Computed values

## LaZn in Pm-3m
MACE-MPA-0 (machine-learned potential) results
shear modulus (Hill average): 21.91 GPa
Young's modulus (Hill average): 56.32 GPa
elastic constant C11: 61.24 GPa
elastic constant C12: 35.02 GPa
elastic constant C44: 30.90 GPa
Poisson's ratio (Hill average): 0.285

## TaNbC2 in C2/m, ordered, space group C2/m
GGA-PBEsol results
bulk modulus: 333 GPa

## ZrSnSe4 in Imma, biaxial ε∥ = +1%, (100) plane
MACE-MPA-0 (machine-learned potential) results
energy relative to the unstrained cell: 0.933 meV/atom
mean in-plane stress, positive in tension: 0.521 GPa

## Zn3Se2 in P4mm
PET-OMat-S (machine-learned potential) results
volume: 31.3 Å³/atom

## Hf8C5 in R-3m
SevenNet-l3i5 (machine-learned potential) results
lowest optical phonon at the zone centre (negative if imaginary): 104.6 cm⁻¹

## NbSn3S8, sheet, +0.5% biaxial strain in its plane
GGA-PBE results
work function: 5.92 eV

## TiTaSi2 in Pmm2
r²SCAN results
calculated band gap: 0.00 eV

## CrNbCSi in R3m, biaxial ε∥ = -0.8%, (0001) plane
GGA-PBE results
density of states within about 0.2 eV of the Fermi level: 0.881 states/eV per atom
mean Fermi velocity: 2.702 10⁵ m/s
spin polarisation near the Fermi level: -16.33 %
largest spin moment on one atom: 0.435 μB

## Cs2ClBr in R-3m
GGA-PBE results
formation energy: -1.98 eV/atom

## In3Ga2AlN6 in Cm, uniaxial [001] strain of +1%
DFT-LDA results
calculated band gap: 0.51 eV

## ZrWSn2Se4S4 in C2/m, -0.75% biaxial strain in the (100) plane
r²SCAN results
calculated band gap: 0.00 eV

## trigonal Se
PBE+D3+SOC results
remark: doubtful: it relaxed to a cell whose proportions differ from the given one's by over 8%
volume: 24.9 Å³/atom
experimental value: volume = 26.10 Å³/atom (diffraction)